Simulation summary

wurtzite zinc(II) selenide, -4.5% (101̄0) biaxial strain, out-of-plane dimension fixed | r²SCAN | mean distance to the nearest neighbour 2.376 Å | shortest distance from Se to its first shell of neighbours 2.376 Å | longest distance from Se to its first shell of neighbours 2.390 Å
RbScTe2 in R-3m, -1% uniaxial strain along [1-100] | DD-RSH-CAM+SOC | theoretical smallest direct gap 2.284 eV
FrYSe2 in R-3m, +0.8% uniaxial strain along [11-20] | GGA-PBEsol | volume 32.1 Å³/atom
silicon carbide (SiC) in Imm2, +0.8% isotropic strain within the (100) plane | GGA-PBEsol | volume 11.0 Å³/atom; vs measured: unstrained SiC (R3m): volume = 10.36 Å³/atom (diffraction)
Pd2Cd3 in P-3m1 | GGA-PBEsol | lowest optical phonon at the zone centre (negative if imaginary) 84.36 cm⁻¹
cadmium pyrotantalate (Cd₂Ta₂O₇) in Fd3̄m | r2SCAN+D3(BJ)-ATM | lowest optical phonon at the zone centre (negative if imaginary) 44.82 cm⁻¹ | mean electronic relative permittivity 5.165 | long-wavelength refractive index (mean over directions) 2.273 | birefringence (extraordinary less ordinary index) 0.000
B₄P₃Sb in P3m1 | WC | formation energy -0.12 eV/atom
Sr₂ZnAs₂ in P3m1 | GGA-PBEsol | formation energy -0.83 eV/atom
MnHfF6 in R-3 | AM05 (remark: without LO-TO splitting) | highest zone-center phonon frequency 647 cm-1
Cu₂CdGeSeTe₃ in Cm, -0.75% isotropic strain within the (001) plane | r²SCAN | lowest optical phonon at the zone centre (negative if imaginary) 44.63 cm⁻¹
ScRuCo2C in P4/mmm | PET-OMat-S (machine-learned potential) (remark: without LO-TO splitting) | highest zone-center phonon frequency 545 cm-1
AgCuSn in P-6m2 | DFT-LDA (remark: doubtful: it includes the strain energy of another functional's geometry) | formation energy 0.19 eV/atom
MgTi₃N in Pm3̄m | GGA-PBEsol | formation energy -0.81 eV/atom
NaZrO3 in C2/m | r²SCAN | formation energy -2.69 eV/atom
NbMo in Fd3̄m, using the VMo cell parameters | r²SCAN | mean distance to the nearest neighbour 2.653 Å | mean distance from the Nb site to its 8 nearest neighbours 2.653 Å
Nb₂V₃Fe in R3̄m, -1.5% isotropic strain within the (0001) plane | GGA-PBEsol | volume 14.0 Å³/atom
caesium hexafluorobromate (CsBrF₆) in R3̄m | GGA-PBEsol | formation energy -1.63 eV/atom
CaPbHf₂O₆ in Imm2, +3% isotropic strain within the (100) plane | GGA-PBEsol (remark: without LO-TO splitting) | highest zone-center phonon frequency 763 cm-1
Ba₃TiSn₂O₉ in P3̄m1 | r²SCAN | mean electron effective mass 0.49 m_e
Ba2MoZnN in P4/mmm | GGA-PBEsol | elastic constant C13 20.54 GPa | elastic constant C33 255.9 GPa | elastic constant C44 19.18 GPa | Poisson's ratio (Hill average) 0.279 | longitudinal speed of sound in a polycrystal 3.870 km/s | transverse speed of sound in a polycrystal 2.142 km/s
Ba₂CoAgC in P4/mmm, P = 3 GPa | HSE12s+SOC (remark: doubtful: the cells may be in different spin or electronic states, so their differences needn't come from the stated change) | volume 23.7 Å³/atom
Ti3InC2 in P63/mmc | HSE | volume 13.2 Å³/atom
ScMgLa₂ in Pmm2 | HSEsol | density of states within about 0.2 eV of the Fermi level 1.103 states/eV per atom | mean Fermi velocity 2.622 10⁵ m/s
In8NP7 in P-4m2 | GW (G₀W₀@r2SCAN) | theoretical band gap 0.53 eV
Cs₃TaSe₂Po₂ in Fmm2 | r²SCAN | mean electron effective mass 0.94 m_e
In4AlSb2P3 in Cm | HSE03 | hole mass (harmonic mean over directions) 0.152 m_e | energy of mixing from In4AlSb5 and In4AlP5 in the Imm2 structure 35.67 meV/atom
CaBaTi₂O₆ in Amm2 | PET-OMAD-S (machine-learned potential) | bulk modulus 96 GPa
Ba₂AuAs in R3m | SCAN | theoretical smallest direct gap 0.872 eV
rhombohedral antimony in R3̄m | HSE12s (remark: without LO-TO splitting) | highest zone-center phonon frequency 168 cm-1; vs measured: highest zone-centre phonon = 149.8 cm⁻¹ (A7 (Sb-I), 300 K, Raman spectroscopy)
CsBrF₂ in Pnnm, P = 4 GPa | r²SCAN | mean electronic relative permittivity 2.696 | long-wavelength refractive index (mean over directions) 1.642
Cs₂Pb₂BrCl₅ in Cm | DFT-LDA | volume 31.2 Å³/atom
AgCd₂AlSe₄ in I4̄2m | optB88-vdW (remark: doubtful) | hole mass (harmonic mean over directions) 0.303 m_e